{"compound": "cubic Hf1 Pd3", "space_group": "Pm3̄m", "method": "MS-PBEl", "atomic volume [A^3/atom]": 15.6, "experiment": "Hf1 Pd3 (P63/mmc): volume 15.57 Å³/atom (diffraction)"}
{"compound": "monoclinic Mo1 Ni6 Ru3 W2", "space_group": "C2/m", "method": "r²SCAN", "atomic volume [A^3/atom]": 12.5}
{"compound": "orthorhombic Li1 Si1 Sr2", "space_group": "Amm2", "method": "rev-vdW-DF2", "atomic volume [A^3/atom]": 31.1}
{"compound": "rhombohedral Al1 In1 N2", "space_group": "R3m", "system": "-1.6% (101̄0) biaxial strain", "method": "PBEsol", "atomic volume [A^3/atom]": 12.6}
{"compound": "tetragonal Cu3 Ta1", "space_group": "P4/mmm", "method": "EAM (force field)", "remark": "doubtful: it relaxed to a cell whose proportions differ from the given one's by over 8%", "atomic volume [A^3/atom]": 13.1}
{"compound": "monoclinic Ag1 Ca1 Se4 Sr1 Y1", "space_group": "P2/m", "system": "-0.8% (001) biaxial strain", "method": "r²SCAN", "atomic volume [A^3/atom]": 26.1}
{"compound": "orthorhombic Al5 Mo1", "space_group": "Amm2", "method": "SCAN", "atomic volume [A^3/atom]": 15.4, "experiment": "Al5 Mo1 (R-3c): volume 15.47 Å³/atom (diffraction)"}
{"compound": "rhombohedral Al3 In1 N4", "space_group": "R3m", "method": "r²SCAN", "atomic volume [A^3/atom]": 11.6}